DFT results

Compound, Space group, Case, Method, Remark, Result, measured
Al1 Ga1 Se3, Pmm2, 2 + 2 superlattice, GGA-PBEsol, -, V/N 25 A^3/atom, -
Sc2ZnS, Cmcm, -, r2SCAN meta-GGA, -, density of states within about 0.4 eV of the Fermi energy 0.571 states/eV per atom, -
Co1 Mo4 Ni1 Rh2, Pmm2, 1 + 1 superlattice, SevenNet-0 (machine-learned potential), -, heat of formation -0.2 eV per atom, -
Au1 Ni4, Immm, -, EAM (force field), -, V/N 12 A^3/atom, -
CaRhSi, P4/nmm, -, GGA-PBEsol, -, V/N 19 A^3/atom, -
Br1 Cl1 I1 La1, Pm, 1 + 1 superlattice, MACE-MPA-0 (machine-learned potential), -, bulk modulus B0 23 GPa, -
Ga1 Ge1 Y1, P2/c, 2 + 2 superlattice, r2SCAN meta-GGA, -, crystal density 5.844 g/cm^3; mean nearest-neighbour distance 2.632 angstrom; length of lattice vector a 6.269 angstrom; unit-cell parameter b 8.076 angstrom; lattice parameter c 10.67 angstrom; β (conventional cell) 103.2 deg, -
Tl2Ag2SeS, P4mm, 1 + 1 superlattice, DFT-LDA, doubtful: the gap is so narrow that the bands may be inverted, directionally averaged hole effective mass (harmonic mean) 0.620 mₑ, -
Hf1 Nb1 S1 Se1 Te2, P3m1, 1 + 1 superlattice, PBEsol+DMFT, -, long-time d-shell moment in the paramagnet (maximum over sites) 0.315 Bohr magnetons; maximum instantaneous local moment of a d shell 1.760 Bohr magnetons; mass enhancement m*/m 1.178, -
K2 Na2 Po1 Te1, P4/nmm, 2 + 2 superlattice, HSE06 hybrid DFT, -, median optical excitation energy 5.340 eV, -
Au1 Ni2 Pd2, Pmmm, 1 + 1 superlattice, HSE06 hybrid DFT, "doubtful: the run may have ended in a false, metastable or unconverged electronic or spin state", density of states within about 0.4 eV of the Fermi energy 0.321 states/eV per atom; spin polarization near EF -38.02 %; largest local magnetic moment (spin contribution) 1.343 Bohr magnetons, -
B2 Cr1 Mn1, I-4m2, 1 + 1 superlattice, HSE12, -, density of states within about 0.4 eV of the Fermi energy 0.185 states/eV per atom; spin polarization near EF -20.33 %; largest local magnetic moment (spin contribution) 2.815 Bohr magnetons, -
rock-salt lead selenide, -, -, GGA-PBEsol, -, bulk modulus B0 54 GPa, bulk modulus = 48.5 GPa
2H-copper aluminum oxide, P63/mmc, -, GGA-PBEsol, -, computed Eg 2.0 eV, -
S4 Sn1 Ti1, I-4, 1 + 1 superlattice, PET-OMat-S (machine-learned potential), -, heat of formation -0.7 eV per atom, -
MgZnC, P4/nmm, 1 + 1 superlattice, GGA-PBEsol, -, directionally averaged hole effective mass (harmonic mean) 0.235 mₑ; median optical excitation energy 4.298 eV, -
Cd5 Se2 Te4 Zn1, P3m1, -, Stillinger-Weber (force field), -, V/N 31 A^3/atom, -
Pt1 Ti3, Pm-3n, -, r2SCAN meta-GGA, -, heat of formation -0.7 eV per atom, -
Ba1 Ga1 H1 Sn1, P3m1, -, TASK, -, directionally averaged hole effective mass (harmonic mean) 0.081 mₑ, -
magnesium metasilicate post-perovskite, -, -, GGA-PBEsol, -, effective mass of electrons 0.38 mₑ, -
Cu1 Mn1, Pmmm, 1 + 1 superlattice, vdW-DF-C09, -, magnetization M 0.4 Bohr magnetons per atom, -
ordered ZrSi0.5Ge0.5, Pmc21, 1 + 1 superlattice, SCAN, doubtful: it includes the strain energy of another functional's geometry, heat of formation -0.9 eV per atom, -
Al1 Co2 Ga1 Sc1, Cmme, 2 + 2 superlattice, TASK, -, density of states within about 0.4 eV of the Fermi energy 0.582 states/eV per atom, -
CsMnBr3, P63/mmc, -, SOGGA, not the ground state, largest local magnetic moment (spin contribution) 4.366 Bohr magnetons, "ordered moment = 3.3 μB (for Mn, neutron diffraction)"